NiMnF₆ [No. 148] / revPBE0 / volume 12.7 Å³/atom
CoTa₅ [No. 65] / MACE-MPA-0 (machine-learned potential) / volume 16.9 Å³/atom
Zn₂BeO₃ [No. 44] / DFT (PBEsol) / volume 9.9 Å³/atom
GaY2BP4 [Pm] / r2SCAN meta-GGA / volume 19.4 Å³/atom
Ga₂Al₃CoSc₃ [No. 189] / HSE12s / volume 17.0 Å³/atom
MoWN [No. 74] / HSE06 hybrid DFT / volume 12.0 Å³/atom
PdP₂S₆ [No. 53] / MACE-MPA-0 (machine-learned potential) / volume 23.2 Å³/atom
velikite (SnHgCu₂S₄), -2% uniaxial strain parallel to [110] / vdW-DF / volume 23.8 Å³/atom
La4O [Pm-3m], -0.8% biaxial strain in the (110) plane / PET-OMat-S (machine-learned potential) / volume 27.8 Å³/atom
Ag₃K₃P₂ [No. 166] / PET-MAD-S 1.6 (machine-learned potential) / volume 26.5 Å³/atom
WV₄Ti [No. 216] / TM / volume 14.3 Å³/atom
InAlLa₂O₆ [No. 148] / HSE06 hybrid DFT / volume 12.4 Å³/atom
TiZrTe₄ [No. 10] / rVV10 / volume 29.7 Å³/atom
SnCuMgLi [No. 216] / DFT (PBEsol) / volume 16.3 Å³/atom
TlScS₂ [No. 166] / PET-MAD-S 1.6 (machine-learned potential) / volume 23.4 Å³/atom
In₂AlPd₉ [No. 71] / r2SCAN+rVV10 / volume 15.3 Å³/atom
VMo₂C₂ [No. 166] / rev-vdW-DF2 / volume 11.1 Å³/atom
Hf3C [Immm] / HSE06 hybrid DFT / volume 18.4 Å³/atom
GaInCa₆O₂ [No. 225] / optB88-vdW / volume 22.2 Å³/atom
orthorhombic Cu2GeSe3 [Imm2], +0.5% biaxial strain in the (001) plane / BEEF-vdW / volume 23.1 Å³/atom [lab value: unstrained Cu2GeSe3 (Cc): volume = 21.48 Å³/atom (293 K, diffraction)]
ReSnS₃Se [No. 156] / HSE06+D3(BJ) / volume 19.6 Å³/atom
rhombohedral Bi2Te3 [R-3m], at 4.5 GPa / rVV10 / volume 32.8 Å³/atom [lab value: Bi2Te3 (R-3m) at ambient pressure: volume = 33.95 Å³/atom (diffraction)]
full-Heusler Fe₂MnSi, +0.75% uniaxial strain parallel to [001] / AM05 / volume 10.5 Å³/atom [lab value: unstrained Fe2MnSi (Fm-3m): volume = 10.92 Å³/atom (diffraction)]
Rb2BaSrI6 [R3] / SCAN+rVV10 / volume 51.4 Å³/atom
Ca₂SiGeO₆ [No. 225] / MACE-MPA-0 (machine-learned potential) / volume 10.0 Å³/atom
K₃Rb₂CsTeS₂Se₃ [No. 1] / r2SCAN meta-GGA / volume 38.3 Å³/atom
Zr₂N₂Se [No. 194], (0001) biaxial strain, ε = +1% / AM05 / volume 15.1 Å³/atom
Nb₄Ta₂C₃N₃ [No. 156] / DFT (PBEsol) / volume 10.7 Å³/atom
H [Pa-3] / SCAN+rVV10 (remark: doubtful: the pseudopotential, basis or grid may have caused an error) / volume 9.9 Å³/atom
NiAs-type NbS / r2SCAN meta-GGA / volume 15.6 Å³/atom [lab value: volume = 15.42 Å³/atom (diffraction)]
CaAg2S2 [I4/mmm] / SevenNet-0 (machine-learned potential) / volume 20.8 Å³/atom
SnSi3 [P-4m2], at 0.5 GPa / WC / volume 23.1 Å³/atom